Computed values

With PBEsol+DMFT, we obtain for a neutral Ni vacancy (site 2 of 3) in Fe4PtNi3 [P4/mmm] (32-atom cell) a largest long-lived d-shell local moment in the paramagnetic state of 2.435 μB and a maximum equal-time d-shell moment of 2.708 μB. Calculations on a thin (001)-oriented layer of Ni3Bi2Te2 (about 12 Å thick (on the ordered crystal's own axes)) with hybrid DFT (HSE06) yield a density of states within about 0.2 eV of the Fermi energy of 0.465 states/eV per atom. With hybrid DFT (HSE06), we obtain for the point defect Nb_{Zr} in ZrTaO4 [P-1, triclinic] (1 in 6) a density of states within about 0.4 eV of the Fermi energy of 0.162 states/eV per atom. With hybrid DFT (HSE06), we obtain for a thin (0001)-oriented layer of Pt2Cu (about 13 Å thick, with Ni for the outermost Pt) a spin polarization near EF of -23.58 % and a highest spin magnetic moment among all atomic sites of 1.089 μB. Calculations on a (001) slab of CaPb4S5 [Immm, orthorhombic] (10.4 Å film) with DFT (LDA) yield an E_vac − E_VBM of 4.65 eV. Calculations on a (110) slab of YLuS3 [Cmcm, orthorhombic] (14.3 Å film) with PET-MAD-S 1.6 (machine-learned potential) yield a surface energy σ of 1.10 J/m^2. With OFR2, we obtain for MgSnIn4S8 [R3m, rhombohedral] a density of states within about 0.4 eV of the Fermi energy of 0.173 states/eV per atom. With SevenNet-0 (machine-learned potential), we obtain for AgSnSb [F-43m, cubic] a formation energy from the elements of 0.04 eV per atom. With hybrid DFT (HSE06), we obtain for Al substituting for Ga in YCoGa [P31m] (1 in 9) (remark: doubtful: the cells may differ in a second way, such as a distortion that only some of them made, so their differences needn't come from the stated change) a density of states within about 0.4 eV of the Fermi energy of 0.477 states/eV per atom. With DFT (PBEsol), we obtain for La2Sb [Pnma, orthorhombic] (remark: doubtful: it relaxed to a cell whose proportions differ from the given one's by over 8%) a mean atomic volume of 30.3 Å3/atom. Experiment gives La2Sb (I4/mmm) a volume of 32.32 Å³/atom (diffraction). Calculations on a 2D form of α-SnO [P4/nmm, tetragonal] (2 layers) with rev-vdW-DF2 yield a cleaving energy of 0.42 J/m^2. Calculations on the point defect V_{Cu} (q = 0) (10-fold site) in Ca2LaCu4Ga2 [C2/m, monoclinic] (27-atom cell, from the pure elements) with PET-OMat-S (machine-learned potential) yield a formation enthalpy of 0.57 eV. Calculations on a (101) slab of Ti4IrRh [P4/mmm, tetragonal] (5.8 Å film) with SG4 yield a vacuum work function of 3.16 eV. With PET-OMat-S+D3(BJ) (machine-learned potential), we obtain for InGeTe3 [P-31m, trigonal] an elastic constant C44 of 11.06 GPa and an isotropic Poisson ratio (VRH) of 0.248. Calculations on Au2ZnAt4 [P-42m] with PBE0 yield a calculated largest energy gap near the Fermi level of 1.724 eV and a calculated highest occupied to lowest unoccupied eigenvalue gap of 1.724 eV. Calculations on the (101) surface of BaLa4 [I4/mmm] (3.7 Å film) with DFT (r2SCAN) yield a density of states within about 0.2 eV of the Fermi energy of 2.105 states/eV per atom.